Simulation summary

TaRu3 (Pm-3m) by LDA -> cell volume per atom 14 Å3/atom
Sn2Pb5Si (P3m1) by PBEsol+D3 -> cell volume per atom 36 Å3/atom
ScGaO3 (Cm) by CHGNet 0.3.0 (machine-learned potential) -> cell volume per atom 12 Å3/atom
CaF2-type NiSi2 by GGA-PBE -> cell volume per atom 14 Å3/atom; vs experiment: volume 13.17 Å³/atom (diffraction)
Sn3STe2 (I4/mmm) by PET-OMAD-S (machine-learned potential) -> cell volume per atom 29 Å3/atom
Mg2Cd4ZnSe7 (R3m), +3% uniaxial strain along [0001] by GGA-PBEsol -> cell volume per atom 27 Å3/atom
Sc2InN3 (P-3m1), at p = 3 GPa by GGA-PBE -> cell volume per atom 12 Å3/atom
Na2O (P6_3/mmc) by MACE-MPA-0 (machine-learned potential) -> cell volume per atom 14 Å3/atom; vs experiment: Na2O (Fm-3m): volume 14.25 Å³/atom (diffraction)
TaW4 (C2/m), -2.4% biaxial strain in the (001) plane by EAM (force field) -> cell volume per atom 16 Å3/atom
ordered Ge0.75Si0.25 (P-3m1), uniaxial strain ε = -0.8% along [0001] by PET-OMAD-S (machine-learned potential) -> cell volume per atom 22 Å3/atom
ordered Ga0.2Al0.8P (Imm2), at p = 0.5 GPa by GGA-PBE -> cell volume per atom 21 Å3/atom
ordered InAs0.5P0.5 (P-4m2) by vdW-DF -> cell volume per atom 25 Å3/atom
rock-salt PbSe by LDA -> cell volume per atom 28 Å3/atom; vs experiment: volume 28.71 Å³/atom (diffraction)
SnO2 (P3_121) by r²SCAN -> cell volume per atom 17 Å3/atom; vs experiment: SnO2 (P42/mnm): volume 11.91 Å³/atom (diffraction)
ZrTa2 (I4/mmm) by EAM (force field) -> cell volume per atom 19 Å3/atom
LaAgO3 (R-3c), started as R-3c by r²SCAN -> cell volume per atom 13 Å3/atom